Computed values

HSE06 hybrid DFT gives a sheet of GeSb2Se2Te2 (remark: doubtful) a conduction band minimum below the vacuum level of 5.57 eV. DFT (PBEsol) predicts that a substitutional magnesium impurity at the indium site (next to 1 P and 3 Sb) in In₂PSb (R3m) (1 in 14) has a ΔE_sub of -0.12 eV. DFT (PBEsol) gives SiGe (Imm2) a length of lattice vector a of 3.935 angstrom, a unit-cell parameter b of 3.935 angstrom and a lattice parameter c of 27.71 angstrom. HSE06 hybrid DFT predicts that Al₅PAs₃Sb(112̄0) (R3m) (6.1 Å film) has an ionization potential (IP) of 5.57 eV. DFT-LDA predicts that AlGaP2 (P-4m2) has a cell volume per atom of 20.0 Å3/atom. PBE0@PBE predicts that a (112̄0) slab of YAlO₃ (yttrium monoaluminate) (R3̄c) (8.0 Å film) has a conduction band minimum below the vacuum level of 1.80 eV. AM05 predicts that MgAl (Fd-3m) has a formation enthalpy of 0.06 eV atom⁻¹. DFT (PBEsol) gives HfZrNb2O8 (Pm) an average nearest-neighbor distance around Nb (CN = 7) of 2.106 angstrom. optB88-vdW gives a neutral Ta-on-Mo antisite (site 2 of 2) in TaWMo2Se8 (Pmm2) (24-atom cell, from the pure elements) (remark: doubtful: it includes the strain energy of another functional's geometry) a formation energy E_f of -0.27 eV. DFT (PBE) predicts that LaB₆ (lanthanum hexaboride) (Pm3̄m) has a formation enthalpy of -0.56 eV atom⁻¹. Experimentally, LaB6 (Pm-3m) has a formation enthalpy of -400 kJ/mol (cubic hexaboride). r2SCAN+D3(BJ)-ATM predicts that the (101) surface of rutile GeO2 (P42/mnm) (12.1 Å film) has a surface energy γ of 1.95 J m-2. PBE0@PBE predicts that GeSi₂ (C2/m) has a calculated band gap Eg of 1.65 eV. DFT-LDA gives 1T-chromium ditelluride (P3̄m1) a net spin moment of 0.81 μB/atom. Experimentally, it has a saturation moment per atom of 0.7 μB (magnetisation). PBE+D3(BJ) gives a substitutional arsenic impurity at the selenium site (site 1 of 3) in Mo₂SSe₃ (Pmn2₁) (1 in 12) a ΔE_sub of 1.38 eV. DFT-LDA gives a neutral sulfur vacancy defect in a sheet of HfSSe (36-atom cell) a distance between the outermost atomic planes of 3.224 angstrom, a mean outward displacement of first-shell atoms from the defect site of 0.397 angstrom and a maximum change in position of a host atom of 0.398 angstrom. HSE06@PBE predicts that a (100) film of HfO₂ (hafnium(IV) oxide) (about 10 Å thick, with Se for the outermost O) has a calculated lowest direct bandgap of 1.734 eV. DFT (PBEsol) gives Ga4AsP3 (P-43m) a density of 4.481 g/cm³, an average nearest-neighbor distance ⟨dNN⟩ of 2.371 angstrom, a length of lattice vector a of 5.491 angstrom, an average nearest-neighbor distance around P (CN = 4) of 2.364 angstrom and an average nearest-neighbor distance around As (CN = 4) of 2.420 angstrom. RPBE gives CsLaNF (R3m) a lowest zone-centre optic mode frequency (negative when imaginary) of 41.76 cm⁻¹. RPBE gives InAl₂P₂As (P3m1) a calculated lowest direct bandgap of 1.812 eV. r2SCAN meta-GGA predicts that hcp nickel(0001) (P6₃/mmc) (14.1 Å film) (remark: doubtful: it includes the strain energy of another functional's geometry) has a surface energy γ of 2.05 J m-2. As measured, Ni (Fm-3m) has a mean surface energy of 1.9 J/m² (solid-vapour, near melting point). DFT (PBE) gives a (100) slab of matlockite (PbFCl) (4.1 Å film) a conduction band minimum below the vacuum level of 3.61 eV. r2SCAN meta-GGA gives a sheet of GeIBr a calculated band gap Eg of 2.25 eV. HSE06@PBE gives AlBN₂(010) (Cm) (4.1 Å film) an ionization potential (IP) of 5.76 eV. DFT (PBE) predicts that CuPt-ordered InGaSb₂(112̄0) (4.5 Å film) has a calculated band gap Eg of 1.00 eV. In experiments on bulk Ga0.5In0.5Sb (alloy, F-43m), the band gap is 0.34 eV.